DFT results

Experiment gives Zn2VO9P2 (I4cm) an ordered moment of 0.66 μB (for V, 1.5 K, neutron powder diffraction). When Zn$_2$VO$_9$P$_2$ in I4cm is calculated with r²SCAN+U, the largest spin moment within a sphere is 0.72 μB, the mean spin splitting in the top 1 eV of filled states is 0.001 eV, the mean spin splitting in the bottom 1 eV of empty states is 0.00 eV and the best other order less best altermagnet is 0.0 meV per magnetic atom. When Mn$_3$Co$_3$Cu$_2$O$_{16}$ in Cm is calculated with r²SCAN+U, the largest spin moment within a sphere is 2.62 μB. We ran r²SCAN+U on LiCoPO$_4$F in P$\bar{1}$ and found that its largest spin moment within a sphere is 3.07 μB. We ran DFT (r2SCAN) on Zn$_{12}$Gd in I4/mmm and found that its largest spin moment within a sphere is 7.14 μB.